{"formula": "AlBP₂", "sg": "No. 115", "xc": "PBEsol", "remark": "without LO-TO splitting", "ω_max(Γ) [cm^-1]": 666}
{"formula": "VCrMo₄N₆", "sg": "No. 156", "xc": "PET-OMat-S (machine-learned potential)", "B0 [GPa]": 315}
{"formula": "LiMnO₂", "sg": "No. 2", "case": "ε_biax = -1.5% in the (001) plane", "xc": "PBE", "directionally averaged hole effective mass (harmonic mean) [mₑ]": 2.133, "largest local magnetic moment (spin contribution) [Bohr magnetons]": 3.458, "energy relative to the unstrained structure [meV/atom]": 4.135, "⟨σ∥⟩ (tension positive) [GPa]": -4.364, "experiment": "unstrained LiMnO2 (Pmmn): ordered moment = 3.69 μB (for Mn, 11 K, neutron powder diffraction)"}
{"formula": "TaIrSi2", "sg": "Pmn21", "case": "-3% biaxial strain in the (001) plane", "xc": "PBE", "calculated band gap [eV]": 0.00}
{"formula": "Pb₂HfTiO₆", "sg": "No. 38", "xc": "r2SCAN", "calculated band gap [eV]": 2.66}
{"formula": "Zn₃PAs", "sg": "No. 67", "case": "at p = 4 GPa", "xc": "PBEsol", "density of states within about 0.2 eV of the Fermi energy [states/eV per atom]": 0.183}
{"formula": "TiWO₅", "sg": "No. 107", "xc": "PBE", "remark": "doubtful", "me* [mₑ]": 0.39}
{"formula": "2H-GaP", "xc": "GW (G₀W₀@PBE)", "calculated band gap [eV]": 2.12, "experiment": "GaP (P63mc): band gap = 2.19 eV (nanostructure, film, 10 K, photoluminescence excitation)"}
{"formula": "rutile TiO2", "sg": "P42/mnm", "xc": "LDA", "⟨ε∞⟩": 7.980, "static refractive index n(0) averaged over directions": 2.825, "experiment": "electronic permittivity = 7.37 (rutile, weighted mean over directions), refractive index = 2.616 (rutile, at 589 nm, lower of two principal indices)"}
{"formula": "W₂MoSi₆", "sg": "No. 21", "case": "at p = 12 GPa", "xc": "PBEsol", "longest Mo–neighbour distance in the first coordination sphere [Å]": 2.629, "dilatation ΔV/V [%]": -4.595}
{"formula": "SiO₂", "sg": "No. 70", "case": "ε_biax = +1% in the (001) plane", "xc": "PET-OMAD-S (machine-learned potential)", "energy relative to the unstrained structure [meV/atom]": 1.074, "⟨σ∥⟩ (tension positive) [GPa]": 1.241}
{"formula": "NaLiTiCoO₄", "sg": "No. 8", "case": "+3% [001]/[010] shear strain", "xc": "SevenNet-l3i5 (machine-learned potential)", "energy relative to the unstrained structure [meV/atom]": 1.168, "σ_shear [GPa]": 1.319}